Calculated properties

Crystal & Space group & Case & Method & Remark & Result & measured \\
\hline
Ca₃BaO₄ & Cmmm, no. 65 & at 3 GPa & AM05 & - & calculated band gap 2.72 eV & - \\
LiGaSe2 & Ibam & - & r2SCAN+D3(BJ) & - & formation energy -0.97 eV/atom & - \\
URuGa5 & P4/mmm & - & DFT (r2SCAN) & not the ground state; doubtful: the run may have ended in a false, metastable or unconverged electronic or spin state & magnetic moment 0.31 μB/atom & - \\
Ni₂PdHf₃ & P4/mmm, no. 123 & - & DFT-PBEsol & without LO-TO splitting & highest zone-center phonon 150 cm-1 & - \\
Heusler Co2MnGa & Fm-3m & - & r2SCAN+SOC & - & calculated band gap 0.00 eV & band gap = 0 eV (a metal, no gap) \\
Pd₆TaSc & Amm2, no. 38 & - & DFT (r2SCAN) & - & volume 15.5 Å³/atom & - \\
CuNi₂Ca₂ & Immm, no. 71 & - & DFT-PBEsol & without LO-TO splitting & highest zone-center phonon 235 cm-1 & - \\
WNbTe₄ & - & ultrathin sheet, +0.5% uniaxial strain in its plane, at right angles to a shortest lattice vector & WC & - & density of states within about 0.2 eV of the Fermi level 0.690 states/eV per atom & - \\
Pb₃Sn₂Se₃Te₂ & R3̄m, no. 166 & - & hybrid DFT (HSE06) & - & calculated band gap 0.40 eV & - \\
Al₆NiPtTi₄ & Imm2, no. 44 & - & MACE-MPA-0 (machine-learned potential) & without LO-TO splitting & highest zone-center phonon 343 cm-1 & - \\
Ti₂PSb & P6₃/mmc, no. 194 & -2% uniaxial strain along [11-20] & DFT (r2SCAN) & - & reflectance at 589 nm 43.02 %; refractive index at 589 nm 3.103; extinction coefficient at 589 nm 2.224; refractive index at 193 nm 1.806; extinction coefficient at 193 nm 2.274 & - \\
Al₂Au₂SeS₃ & C2, no. 5 & - & HSEsol & - & calculated smallest direct gap 2.546 eV & - \\